With DFT (r2SCAN), we obtain for monoclinic Sb<sub>2</sub>SiO<sub>5</sub> [#4] a magnetic moment of 0.00 μB per atom.

Calculations on the (110) surface of L12 MgAg3 [Pm-3m] with DFT (r2SCAN) yield a γ<sub>surf</sub> of 1.09 J/m2.

With DFT (r2SCAN), we obtain for monoclinic La<sub>2</sub>TeO<sub>6</sub> (lanthanum orthotellurate) [#4] a crystallographic density D<sub>x</sub> of 6.07 g/cm3, an energy relative to competing phases of 14 meV per atom and an E<sub>coh</sub> of 5.75 eV/atom.

With DFT (r2SCAN), we obtain for BaCuB2O5 [C2] a cell volume per atom of 13.2 Å3/atom. When it is measured, the volume is 13.04 Å³/atom (diffraction).

Calculations on tetragonal Al<sub>4</sub>CuFe<sub>3</sub> [#123] with DFT (r2SCAN) yield a shear modulus G of 83 GPa and a Young modulus of 205 GPa.

With DFT (r2SCAN), we obtain for orthorhombic La<sub>2</sub>SrO<sub>4</sub> [#62] a shear modulus G of 43 GPa and a Young modulus of 112 GPa.

Calculations on orthorhombic MgBi<sub>2</sub>Ca<sub>4</sub>Sr<sub>2</sub>SiO<sub>6</sub> [#63] with DFT (r2SCAN) yield a formation enthalpy of -2.54 eV/atom.

With DFT (r2SCAN), we obtain for orthorhombic CuNiSb<sub>2</sub>(001) surface [#51] (spin-paired calculation) a γ<sub>surf</sub> of 0.68 J/m2.

Calculations on Lu2MgO4 [Fd-3m] with a hybrid's calculation of manganese's light (HSE06 ΔSCF on r²SCAN+U's structure, scaled to measurement) yield a Mn²⁺ emission energy of 2.52 eV.

With DFT (r2SCAN), we obtain for monoclinic Pt<sub>3</sub>Ni<sub>5</sub>W<sub>4</sub> [#3] a magnetic moment of 0.00 μB per atom.

With DFT (r2SCAN), we obtain for cubic Al<sub>5</sub>In<sub>3</sub>O<sub>12</sub> [#230] a crystallographic density D<sub>x</sub> of 5.38 g/cm3, an energy relative to competing phases of 48 meV per atom and an E<sub>coh</sub> of 5.68 eV/atom.

Calculations on Ag3TaO4 [C2/c] with hybrid DFT (HSE06) yield a calculated smallest direct band-gap energy E<sub>g</sub>,dir of 2.27 eV.

Calculations on tetragonal Lu<sub>4</sub>PbSe<sub>3</sub> [#139] with r²SCAN+rVV10 yield a formation enthalpy of -1.52 eV/atom.

Calculations on monoclinic GdLiKF<sub>5</sub>(010) surface [#14] with DFT (r2SCAN) yield a γ<sub>surf</sub> of 0.50 J/m2.

Calculations on Sc3Co [Pnma] with DFT (r2SCAN) yield a crystallographic density D<sub>x</sub> of 3.99 g/cm3, an energy relative to competing phases of 19 meV per atom, an E<sub>coh</sub> of 4.33 eV/atom and a density of states at the Fermi level of 0.99 per eV per atom.

Calculations on cubic In<sub>4</sub>SbAs<sub>3</sub> [#215] with r²SCAN+rVV10 yield a formation enthalpy of -0.30 eV/atom.